HfCl2IBr [Pc, no. 7]
functional: PET-OMat-S+D3(BJ) (machine-learned potential)
volume: 32.6 Å³ per atom

Li2NaSe3S6 [Imm2, no. 44]
functional: PBEsol
volume: 20.6 Å³ per atom

Al3NiRh2 [P4/mmm, no. 123]
functional: HSEsol
volume: 12.4 Å³ per atom

NiPtCo2Mo2 [P4/mmm, no. 123]
functional: PBEsol
volume: 12.8 Å³ per atom

GaZr3 [P63/mmc, no. 194]
functional: r²SCAN
volume: 20.6 Å³ per atom

Zn3Cd3S4Te2 [P3m1, no. 156]
functional: r²SCAN
volume: 25.4 Å³ per atom

ZnSrBaO2Br2 [Cm, no. 8]
functional: MACE-MPA-0 (machine-learned potential)
volume: 24.3 Å³ per atom

BI3 [P63/m], at 8 GPa
functional: vdW-DF-C09
volume: 26.6 Å³ per atom
observed: BI3 (P63/m) at ambient pressure: volume = 38.96 Å³/atom (diffraction)

tantalum dioxide fluoride (TaO2F) [Imma, no. 74]
functional: mBEEF
volume: 15.1 Å³ per atom

MgPb4S3Se2 [I4mm, no. 107]
functional: HSE06
volume: 26.4 Å³ per atom

zinc orthosilicate-II
functional: PET-OMAD-S (machine-learned potential)
volume: 11.4 Å³ per atom
observed: Zn2SiO4 (R-3): volume = 12.46 Å³/atom (diffraction)

CoLaBaSe4 [I4mm, no. 107]
functional: AM05
volume: 24.8 Å³ per atom

Sr2Ru4Ge2AsP [Amm2], -2% biaxial strain in the (100) plane
functional: PBEsol
volume: 17.7 Å³ per atom

AlPdHfLi [F-43m, no. 216]
functional: WC
volume: 15.4 Å³ per atom

molybdenum dinitride (MoN2) [P63/mmc, no. 194]
functional: r2SCAN+rVV10
volume: 9.4 Å³ per atom

ordered Cs1.5Rb0.5S [P-4m2, no. 115], at 1 GPa
functional: r²SCAN
volume: 41.4 Å³ per atom

Sn2Ca2SrBa [Pmn21, no. 31]
functional: r²SCAN
volume: 36.6 Å³ per atom

YRbS2 [P63/mmc, no. 194], +2.25% biaxial strain in the (10-10) plane
functional: r2SCAN-L
volume: 27.8 Å³ per atom
observed: unstrained YRbS2 (R-3m): volume = 26.95 Å³/atom (302 K, diffraction)

Al3GaAs3Sb [P3m1, no. 156]
functional: GFN1-xTB (tight binding)
volume: 23.2 Å³ per atom

ilmenite-type IrMnO3
functional: MACE-MPA-0 (machine-learned potential)
remark: not the ground state
volume: 11.8 Å³ per atom

Bi2Pb3Ca2O2 [P-4m2, no. 115]
functional: PBEsol
volume: 25.6 Å³ per atom

LiAg2SbS4 [I-4]
functional: r²SCAN
volume: 23.3 Å³ per atom

Au2Nb [P6/mmm, no. 191]
functional: LDA
volume: 16.5 Å³ per atom
observed: volume = 16.89 Å³/atom (diffraction)

PbSc2S4 [R-3m, no. 166]
functional: r2SCAN+D3(BJ)
volume: 25.5 Å³ per atom
observed: PbSc2S4 (Pnma): volume = 21.40 Å³/atom (diffraction)

W2Ta [Cmcm, no. 63]
functional: SG4
volume: 16.3 Å³ per atom

CuAu-ordered copper indium selenide, +1.5% biaxial strain in the (001) plane
functional: rSCAN
volume: 24.8 Å³ per atom
observed: unstrained CuInSe2 (I-42d): volume = 24.29 Å³/atom (diffraction)

CdHgC4N4S4 [I-4, no. 82]
functional: r2SCAN+SOC
volume: 20.5 Å³ per atom

ordered SnSe0.5Te0.5 [R-3m, no. 166]
functional: PBEsol
volume: 28.6 Å³ per atom

AlY2N3 [Immm, no. 71], +2.4% biaxial strain in the (010) plane
functional: r2SCAN+D3(BJ)-ATM
volume: 13.0 Å³ per atom

delafossite CuYO2 [R-3m, no. 166], -1% uniaxial strain along [11-20]
functional: LDA
volume: 14.6 Å³ per atom

AuTlI2 [C2/m, no. 12], -0.5% uniaxial strain along [001]
functional: PBEsol
volume: 38.9 Å³ per atom

germanium(IV) oxide (GeO2) [Ibam, no. 72]
functional: r2SCAN+D3(BJ)
volume: 14.3 Å³ per atom
observed: GeO2 (P42/mnm): volume = 9.23 Å³/atom (diffraction)